DFT results

When beta-Ge3N4 (0001) (t_film = 7.7 Å) is calculated with PET-OMAD-S (machine-learned potential), the surface energy σ is 2.10 J m-2.

We ran r2SCAN on N_Se (4-fold site) in tetragonal CsAg4Se3 (P4/mmm) (1 out of 12) and found that its substitution energy E_sub is 4.27 eV.

When rhombohedral Ba3W2O9 (R-3c) is calculated with LDA, the lattice parameter a is 10.02 angstrom and the lattice constant c is 13.69 angstrom. Experimentally, Ba3W2O9 (R-3c) has a = 10.13, c = 13.96 Å (diffraction).

We ran PBE on orthorhombic ordered Mg0.5Zn0.5F2 (100) (Cmmm) (t_film = 10.1 Å) and found that its electron affinity is 4.62 eV.

When monoclinic VMoGe4 (010) (P21/m) (t_film = 5.2 Å) is calculated with PBE, the ⟨dNN⟩ is 2.541 angstrom, the separation of the film's two opposite outermost atomic planes is 3.835 angstrom and the shortest interatomic distance is 2.454 angstrom.

When monoclinic KSbSe2 (001) (P2/c) (t_film = 18.8 Å) is calculated with HSE06@PBE, the ionization potential (IP) is 5.32 eV.

When α-GeTe (R3m) is calculated with PBE, the mean atomic volume is 27.9 Å³/atom. As measured, GeTe (Fm-3m) has a volume of 27.27 Å³/atom (diffraction).

When rock-salt PbSe (001) (Fm-3m) (t_film = 12.2 Å) is calculated with PBEsol, the ⟨dNN⟩ is 2.860 angstrom, the separation of the film's two opposite outermost atomic planes is 9.036 angstrom and the shortest interatomic distance is 2.846 angstrom.

When hexagonal MoSiC2 (11-20) (P63mc) (t_film = 7.8 Å) is calculated with PBE, the surface energy σ is 1.81 J m-2.

We ran PBEsol on orthorhombic YAl2N3 (110) (Cmc21) (t_film = 15.0 Å) and found that its electron affinity is 1.63 eV.

When Sn substituting for Ga (site 1 of 2) in Ga2AlP3 (P3m1) (1 in 8) is calculated with SCAN (remark: doubtful: it includes the strain energy of another functional's geometry), the substitution energy E_sub is 2.04 eV.

We ran PBE on a (010) film of Ni2GeSi (about 12 Å thick (on the ordered crystal's own axes), with Ta for the outermost Ge) and found that its calculated band gap Eg is 0.00 eV.

We ran LDA on rock-salt YN (110) (Fm-3m) (t_film = 6.9 Å) and found that its calculated band gap Eg is 0.91 eV. Measurements on bulk YN (Fm-3m) find a band gap of 1.5 eV.

We ran r2SCAN on the (11-20) surface of CdHgTe2 (P3m1) (11.5 Å film) and found that its electron affinity is 4.15 eV.

When monoclinic ordered Mg0.8Zn0.1Cd0.1O (C2/m) is calculated with PBEsol, the mean atomic volume is 9.8 Å³/atom.

We ran PBEsol on neutral Pb_Zn in tetragonal PbZnO2 (P4/nmm) (vs. pure elements, 32 atoms/cell) and found that its E_f is 1.31 eV.

We ran PET-OMAD-S (machine-learned potential) on trigonal GePbCSn (P3m1) and found that its mean atomic volume is 23.3 Å³/atom.

When monoclinic PbSbS2Br (100) (C2/m) (t_film = 13.7 Å) is calculated with PBE, the calculated band gap Eg is 1.02 eV.

When Pt substituting for Au (next to 4 Ag and 8 Cu) in Au2Ag3Cu3 (P4mm) (1 in 8) is calculated with PBEsol, the lattice parameter a is 3.933 angstrom, the lattice constant c is 7.610 angstrom, the average distance from the dopant site to its 12 nearest neighbors is 2.702 angstrom and the per-atom volume change ΔV/V0 is -0.557 %.

When neutral v_Si (site 12 of 15) in monoclinic ordered Ge0.0625Si0.9375 (Cm) (supercell size: 48 atoms, chemical potential limit: Si-rich) is calculated with MACE-MPA-0 (machine-learned potential), the E_f is 2.18 eV.

We ran PBEsol on tetragonal LaCu2Ge2 (100) (I4/mmm) (t_film = 4.2 Å) and found that its ⟨dNN⟩ is 2.524 angstrom, its separation of the film's two opposite outermost atomic planes is 2.339 angstrom and its shortest interatomic distance is 2.400 angstrom.

When rhombohedral ScInAlGaO6 (R3) is calculated with PBEsol, the effective mass of electrons is 0.33 m₀.

We ran r2SCAN+D3(BJ)-ATM on trigonal ordered CuAl0.5Ga0.5O2 (11-20) (P-3m1) (t_film = 4.4 Å) and found that its surface energy σ is 1.58 J m-2.

When a 2D form of monoclinic ordered Sn0.25Ge0.75S0.375Se0.625 (Pm) (2 ML) is calculated with rev-vdW-DF2 (remark: doubtful), the cleaving energy is 0.42 J m-2.

We ran PET-MAD-S 1.6 (machine-learned potential) on neutral v_N (next to 4 Ti and 2 Zr) in tetragonal ordered Zr0.5Ti0.5N (P4/mmm) (vs. pure elements, 32 atoms/cell) and found that its E_f is 2.76 eV.

We ran LDA (VWN) on a 2D form of orthorhombic TaMoS4 (Pmmn) (thickness 1 layer) and found that its density of states within about 0.2 eV of the Fermi energy is 0.456 states/eV per atom.

We ran r2SCAN on a sheet of ZrS2 (under -0.75% of biaxial strain in its plane) and found that its electron affinity is 5.31 eV.

We ran PBE on tetragonal AgCuAl2 (110) (P4mm) (t_film = 6.0 Å) and found that its density of states within about 0.2 eV of the Fermi energy is 0.363 states/eV per atom.

When orthorhombic WTa2Al9 (Fmmm) is calculated with PBEsol, the lattice parameter a is 5.399 angstrom, the b-axis lattice constant is 8.412 angstrom, the lattice constant c is 16.20 angstrom, the mass density is 7.120 g/cc, the ⟨dNN⟩ is 2.690 angstrom and the average distance from W to its 12 nearest neighbors is 2.789 angstrom.

We ran PBEsol on rhombohedral ScTaC2 (R-3m) and found that its density of states within about 0.2 eV of the Fermi energy is 0.147 states/eV per atom.

We ran LDA on MgGeSi2N4 (I-4) (remark: doubtful) and found that its frequency of the highest optical mode at Γ in the computed cell is 901.2 cm^-1.

When wurtzite AlP (P63mc) is calculated with PBE0@PBE, the calculated band gap Eg is 3.33 eV. As measured, AlP (sphalerite, F-43m) has a band gap of 2.5 eV (298 K).